Computed values

PBE predicts that hcp cobalt [P63/mmc] has a density of states N(E) averaged over approximately E_F ± 0.2 eV of 0.836 states/eV per atom, a ⟨v_F⟩ of 3.494 10⁵ m/s, a spin polarisation near the Fermi level of -62.14 % and a largest atomic spin magnetic moment of 1.629 μB. Experiment gives it an ordered moment of 1.71 μB (powder, for Co).

MS2 gives LaAgO2 [R-3m] an atomic volume of 19.3 Å³/atom.

PBE predicts that 8H-zinc sulfide [P63mc] (+1.6% biaxial strain in the (0001) plane) has a calculated min. direct gap of 1.875 eV. Experimentally, unstrained ZnS (8H, P63mc) has a band gap of 3.83 eV.

LDA predicts that a two-dimensional (2D) nanosheet of gold difluoride has a density of states N(E) averaged over approximately E_F ± 0.4 eV of 0.497 states/eV per atom.

PBE predicts that YLaSi2O7 [C2] (on the lattice of YLuSi2O7) has an electron effective mass of 0.62 m₀.

r2SCAN predicts that SnBi2Sb2Te7 [P-3m1] (remark: doubtful: the gap is so narrow that the bands may be inverted) has an electron effective mass of 0.05 m₀.

PBE+U gives Tl6FeO4 [P63mc] a largest atomic spin magnetic moment of 4.160 μB.

PET-OMAD-S+D3(BJ) (machine-learned potential) gives In2Al5PAs6 [Cm] a K_0 of 70 GPa.

r2SCAN gives Ge5SSe2Te2 [P1] a ΔE_f of -0.10 eV atom⁻¹.

r2SCAN gives a two-dimensional (2D) nanosheet of WAsBr (+0.5% biaxial strain in its plane) a work function Φ of 4.48 eV.

PBE predicts that L12 AuAg3 [Pm-3m] has an atomic volume of 17.9 Å³/atom.

PBE predicts that BiSbTe3 [C2] has a ΔE_f of -0.07 eV atom⁻¹.

SevenNet-0 (machine-learned potential) gives IrPtSi4 [R-3m] (at 2 GPa) an atomic volume of 15.7 Å³/atom.

PBE predicts that LiNiAl2 [Fm-3m] has a wavenumber of the lowest-lying optical phonon at the Brillouin zone centre (negative if imaginary) of 210.8 1/cm.

PBEsol predicts that Ti2Ta2Ru5Al [Amm2] has a calculated energy gap of 0.00 eV.

MACE-MPA-0 (machine-learned potential) predicts that TiSiC2 [P3m1] (+1% biaxial strain in the (0001) plane) has an atomic volume of 12.0 Å³/atom.

Stillinger-Weber (force field) predicts that CdHgZnTe3 [Imm2] (remark: without LO-TO splitting) has a top zone-centre optical mode of 258 1/cm.

r2SCAN predicts that LuGa2AlO6 [R3] (on the lattice of ScGa2AlO6) has a harmonic average of the effective mass of holes over crystal directions of 2.094 m₀.

PBE+D4 predicts that rock salt magnesium selenide [Fm-3m] (-1.2% biaxial strain in the (111) plane) has a calculated energy gap of 1.65 eV. Experimentally, unstrained MgSe (zinc blende, F-43m) has a band gap of 4.05 eV (300 K).

SevenNet-l3i5+D3(BJ) (machine-learned potential) gives Cu2InGaO4 [P-6m2] a wavenumber of the lowest-lying optical phonon at the Brillouin zone centre (negative if imaginary) of 27.39 1/cm.

PET-MAD-S 1.6 (machine-learned potential) gives In3GaP4 [Cm] a Hill shear modulus of 34.58 GPa, an E_VRH of 88.60 GPa, a polycrystalline Poisson's ratio ν (Hill average) of 0.281, an empirically estimated Vickers hardness of 5.221 GPa, a speed of sound (longitudinal, polycrystalline) of 4.968 km s⁻¹ and a speed of sound (shear waves, polycrystal) of 2.741 km s⁻¹.

PBE gives PbSiGe2 [P3m1] (at 6 GPa) an atomic volume of 24.6 Å³/atom.

rSCAN predicts that cubic silicon nitride (at 15 GPa) has a calculated min. direct gap of 4.187 eV. In experiments on Si3N4 (Fd-3m) at ambient pressure, the band gap is 5.05 eV.

rev-vdW-DF2 gives mercury sulfide [I4/mmm] a density of states N(E) averaged over approximately E_F ± 0.4 eV of 0.376 states/eV per atom and a ΔE (vs. Cmcm phase) of -96.45 meV atom⁻¹.

MACE-MPA-0 (machine-learned potential) gives 2H-gallium arsenide a K_0 of 66 GPa. In experiments on GaAs (cubic, F-43m), the bulk modulus is 75 GPa.

HSE06@PBE predicts that Al3GaP4 [Cm] (+1.2% uniaxial strain along [010]) has a calculated energy gap of 2.32 eV.

LDA gives SnZn3O4 [C2/m] a ΔE_f of -1.35 eV atom⁻¹.

rSCAN predicts that ScAlN2 [R-3m] (+2% uniaxial strain along [11-20]) has a harmonic average of the effective mass of holes over crystal directions of 0.476 m₀, an E_strained − E_unstrained of 4.608 meV atom⁻¹ and a tension-positive uniaxial stress of 7.622 GPa.

PET-OMAD-S (machine-learned potential) predicts that Zn5S2Se3 [I-4m2] has an atomic volume of 21.1 Å³/atom.

r2SCAN predicts that InAl2Bi3 [P3m1] has a wavenumber of the lowest-lying optical phonon at the Brillouin zone centre (negative if imaginary) of 27.94 1/cm.

PBEsol predicts that Ta2Nb3C5 [R-3m] has a ΔE_f of -0.66 eV atom⁻¹.

r2SCAN predicts that Co3N4 [Fd-3m] has a density of states N(E) averaged over approximately E_F ± 0.4 eV of 0.686 states/eV per atom.